Simulation summary

Co1 Ir1 Mn3 Mo3 [Pm], at the lattice parameters of Mo3Mn3IrPt by PBE (remark: doubtful) → net magnetic moment μ 0.64 Bohr magnetons per atom
Al1 Bi2 O6 Ru1 [Fm-3m], at a pressure of 6 GPa by PBE (remark: doubtful) → net magnetic moment μ 0.03 Bohr magnetons per atom
Lu1 Mn2 Na1 O6 [Pmn2_1] by PBE+U → net magnetic moment μ 0.60 Bohr magnetons per atom
Co3 Cu1 [P-6m2] by r2SCAN → net magnetic moment μ 1.34 Bohr magnetons per atom
ordered W0.5Mo0.5Co3 [P-6m2], +3% [11-20] uniaxial strain by LDA → net magnetic moment μ 0.15 Bohr magnetons per atom
Fe2 Mn1 Pd1 [P-6m2] by PBE (remark: doubtful) → net magnetic moment μ 0.66 Bohr magnetons per atom
TiTaO4 [P-4m2] by PBE → net magnetic moment μ 0.15 Bohr magnetons per atom
tetragonal perovskite monostrontium ruthenate [I4/mcm] by PBEsol → net magnetic moment μ 0.32 Bohr magnetons per atom [observed: SrRuO3 (Pnma): saturation moment per atom 0.32 μB]
GdCoAgB2 [I-4m2], at 8 GPa by PBEsol → net magnetic moment μ 1.51 Bohr magnetons per atom
isoferroplatinum (Pt3Fe) by LDA (remark: not the ground state) → net magnetic moment μ 1.01 Bohr magnetons per atom [observed: Fe0.25Pt0.75 (alloy, Fm-3m): saturation moment per atom 0.94 μB (4.2 K, magnetization)]
Mn2ReCSn [P4/mmm], +0.5% biaxial strain in the (001) plane by SCAN → net magnetic moment μ 1.02 Bohr magnetons per atom
Ba1 Eu3 I8 [I4/mmm] by PBE+U → net magnetic moment μ 1.75 Bohr magnetons per atom
Fe1 Mg1 O4 V1 [Cmcm] by r2SCAN → net magnetic moment μ 0.00 Bohr magnetons per atom
Co9 Fe1 Mn1 Pt1 [P3m1] by optB88-vdW → net magnetic moment μ 1.68 Bohr magnetons per atom
Ni1 Zn1 [P4/mmm], at the lattice parameters of PdZn by PBEsol → net magnetic moment μ 0.00 Bohr magnetons per atom
Fe1 O6 Pb2 Ta1 [Fm-3m] by PBEsol (remark: doubtful: the run may have ended in a false, metastable or unconverged electronic or spin state) → net magnetic moment μ 0.17 Bohr magnetons per atom
PtNiO2 [R-3m] by WC (remark: not the ground state) → net magnetic moment μ 0.26 Bohr magnetons per atom
Co3Cu4 [R-3m] by PBEsol → net magnetic moment μ 0.66 Bohr magnetons per atom
Ca1 Cl5 Ti1 [C2/c] by PBE → net magnetic moment μ 0.14 Bohr magnetons per atom
Cr1 La3 O6 [Cmc2_1] by PBE+U → net magnetic moment μ 0.30 Bohr magnetons per atom
copper cobalt tin selenide [Fmm2], under +1.5% shear between [100] and [010] by LDA → net magnetic moment μ 0.00 Bohr magnetons per atom
Fe1 O2 S2 Ta1 [P2/m], at the lattice parameters of FeTaO2Se2 by LDA+U → net magnetic moment μ 0.04 Bohr magnetons per atom
Mn1 Mo1 P2 [P-6m2], at a pressure of 3 GPa by PBEsol → net magnetic moment μ 0.00 Bohr magnetons per atom
Hf1 Te8 V1 Zr2 [P3m1] by rev-vdW-DF2 → net magnetic moment μ 0.11 Bohr magnetons per atom
As2 Cr1 Fe1 [P-3m1], +1% isotropic strain within the (0001) plane by WC → net magnetic moment μ 0.62 Bohr magnetons per atom
Co6 Ge5 Si1 Ti1 [P6mm], -1.5% [0001] uniaxial strain by LDA → net magnetic moment μ 0.00 Bohr magnetons per atom
Cr1 O2 Pt1 [C2/m], +3.6% [001] uniaxial strain by PBEsol → net magnetic moment μ 0.00 Bohr magnetons per atom
Mn1 O2 Zn1 [P3m1] by revPBE (remark: not the ground state) → net magnetic moment μ 1.24 Bohr magnetons per atom
FeCrO4, sheet, -1.5% uniaxial strain in its plane, at right angles to a shortest lattice vector by PBE+U → net magnetic moment μ 1.00 Bohr magnetons per atom
Gd1 Ni1 P1 [P6_3/mmc] by PBE+U → net magnetic moment μ 2.42 Bohr magnetons per atom
Ba2RuTaO6 [P4/mmm] by HSE06 → net magnetic moment μ 0.10 Bohr magnetons per atom
O4 Pd1 Rb3 V1 [Cmcm] by r2SCAN → net magnetic moment μ 0.00 Bohr magnetons per atom